Computed values

- TcTa2O7 in I-4m2: r²SCAN G-modulus 66 GPa, E-modulus 180 GPa
- LiAlC2O6 in R-3: r²SCAN G-modulus 59 GPa, E-modulus 144 GPa
- L21 SnCoCu2: r²SCAN G-modulus 28 GPa, E-modulus 78 GPa
- Heusler MnCo2Ge: r²SCAN G-modulus 108 GPa, E-modulus 277 GPa
- Be21Fe4B3 in R-3m: r²SCAN G-modulus 150 GPa, E-modulus 345 GPa
- Fe8Mn3O16 in Ama2: r2SCAN+U G-modulus 64 GPa, E-modulus 170 GPa
- Heusler GaVNi2: r²SCAN G-modulus 49 GPa, E-modulus 136 GPa
- Ti8C2N3 in C2/m: r²SCAN G-modulus 111 GPa, E-modulus 279 GPa
- Th3IrH4O4 in Amm2: r²SCAN G-modulus 56 GPa, E-modulus 150 GPa
- cotunnite-type TiO2 in Pnma: r²SCAN G-modulus 59 GPa, E-modulus 159 GPa [observed: TiO2 (P42/mnm): Young's modulus 285.1 GPa (Hill average of measured elastic constants); TiO2 (rutile, P42/mnm): shear modulus 110 GPa (298 K)]
- MgBaNa2I6 in P2_1: r²SCAN G-modulus 9 GPa, E-modulus 22 GPa
- CeAgCl6 in P21/c: r2SCAN+U G-modulus 9 GPa, E-modulus 23 GPa
- GaInCr4C2 in P-6m2: r²SCAN G-modulus 87 GPa, E-modulus 209 GPa
- PtPdFe in P3m1: r²SCAN G-modulus 74 GPa, E-modulus 199 GPa
- H3O2Fe2As4F25 in Pmc2_1: r2SCAN+U+rVV10 G-modulus 15 GPa, E-modulus 36 GPa
- copper zinc germanium sulfide (Cu2ZnGeS4) in P-42m: r²SCAN G-modulus 37 GPa, E-modulus 97 GPa